Nb7Mo [P4/mmm] (-1.5% biaxial strain in the (110) plane) was studied in r2SCAN, where its a equals 3.285 angstrom, its lattice parameter c equals 12.98 angstrom, its crystal density equals 8.857 g/cc, its ⟨d_NN⟩ equals 2.782 angstrom, its minimum distance from Nb to its nearest neighbors equals 2.759 angstrom and its distance from Nb to its farthest first-shell neighbor equals 3.289 angstrom.
U3O8 (triuranium octoxide) [Cmmm] (under biaxial strain of +2.25% in the (010) plane) was studied in PBEsol, where its maximum spin magnetic moment on a single atom equals 0.656 Bohr magnetons, its strain-induced change in total energy equals 17.21 meV/atom and its average in-plane stress (tensile positive) equals 7.713 GPa.
Within MACE-MPA-0 (machine-learned potential), the Ca-Cu-In compound CaCu2In [R-3m] is found to have a lowest q = 0 optical phonon frequency ν_opt (minus sign if imaginary) of 41.77 cm⁻¹.
BaAl2TiO6 (barium aluminum titanium oxide) [P4/mmm] was studied in r2SCAN, where its computed direct gap E_g,dir equals 1.052 eV.
Within HSE06+D3(BJ), C2Sb2O6S2 [C2/c] (at 6 GPa) (remark: doubtful) is found to have a hole effective mass (harmonic mean over directions) of 1.342 m₀.
Ba2SrWS6 (barium strontium tungsten sulfide) [C2/m] was studied in SG4, where its lowest q = 0 optical phonon frequency ν_opt (minus sign if imaginary) equals -60.67 cm⁻¹.
MnCoP (manganese cobalt phosphide) [P4/nmm] was studied in r²SCAN+rVV10, where its total magnetic moment per atom equals 1.06 μB per atom. When MnCoP (Pnma) is measured, the net moment is 1.01 μB/atom (from the magnetisation).
Within HSE06+D3, InS [P63/mmc] is found to have a computed energy gap of 1.82 eV. In the lab, InS (Pnnm) shows a band gap of 1.9 eV (single crystal, 300 K, optical measurements).